First-principles data

We ran optB88-vdW on AuPt (R-3m) (+0.8% isotropic strain within the (0001) plane) and found that its calculated bandgap is 0.00 eV. When unstrained Au0.5Pt0.5 (alloy) is measured, the band gap is 0 eV (metallic, no gap). We ran DFT (LDA) on BiSbSeTe2 (C2/m) (C2/m-ordered, unlike-pair fraction 67%) and found that its E − E(C2/m order, 56% unlike pairs) is 0.756 meV per atom. We ran MACE-MPA-0 (machine-learned potential) on Au2Mn (I4/mmm) and found that its atomic volume is 17.3 Å³/atom. When SiO2 (C2) is calculated with PET-OMat-S+D3(BJ) (machine-learned potential), the atomic volume is 17.2 Å³/atom. As measured, SiO2 (P3221) has a volume of 12.55 Å³/atom (diffraction). We ran PET-MAD-S 1.6+D3(BJ) (machine-learned potential) on ZnS (P6222) and found that its atomic volume is 17.4 Å³/atom. As measured, ZnS (8-layer polytype, P63mc) has a volume of 19.71 Å³/atom (diffraction). We ran DFT-PBEsol on YSm (P63/mmc) (remark: not the ground state) and found that its longitudinal sound speed in the polycrystalline material is 2.931 km s⁻¹, its transverse sound velocity vt of the polycrystalline aggregate is 1.725 km s⁻¹ and its θD from elastic constants is 178.9 K. When a nanosheet of SnTiZrSe6 (under an in-plane biaxial strain of +2.4%) is calculated with DFT-r2SCAN, the ΔE vs. the undeformed cell is 11.38 meV per atom and the avg. in-plane σ2D (tension > 0) is 1.770 N/m. We ran SevenNet-0 (machine-learned potential) on Co3NiSiGe (P3m1) and found that its atomic volume is 11.1 Å³/atom. When InNaCl4 (C2/m) is calculated with PBE+D3, the formation energy is -1.50 eV atom⁻¹. When AlGaNP (Pmm2) (uniaxial [100] strain of +1.5%, laterally clamped) is calculated with PET-OMAD-S (machine-learned potential), the ΔE vs. the undeformed cell is 2.757 meV per atom and the uniaxial stress (+ tensile, − compressive) is 3.874 GPa. When ordered Hf0.5Ti0.5O2 (P-421m) ([100] axis strained uniaxially by +0.5%) is calculated with DFT-r2SCAN, the directionally averaged hole effective mass (harmonic mean) is 2.355 m0. We ran MACE-MPA-0 (machine-learned potential) on TiNbO4 (P4/mmm) ([001] axis strained uniaxially by +0.8%) and found that its atomic volume is 10.3 Å³/atom. We ran DFT-PBE on Hf3SnO8 (Pmm2) (-2% uniaxial strain along [100]) and found that its calculated Eg (direct) is 2.688 eV. When ordered Ta0.5Nb0.5P (R-3m) (constrained to the TaNbAs2 lattice) is calculated with optB86b-vdW (remark: doubtful), the mean Fermi velocity ⟨vF⟩ is 4.950 10⁵ m/s. We ran PBE+D3 on La3HgN (Pm-3m) (at 1 GPa) and found that its density of states within about 0.2 eV of the Fermi energy is 0.839 states/eV per atom. We ran PET-MAD-S 1.6+D3(BJ) (machine-learned potential) on beta-Si3N4 (P63/m) (initially P63/m) and found that its formation energy is -1.36 eV atom⁻¹. As measured, Si3N4 (P63/m) has a formation enthalpy of -1.226 eV/atom (powder, 298.15 K, fluorine combustion calorimetry).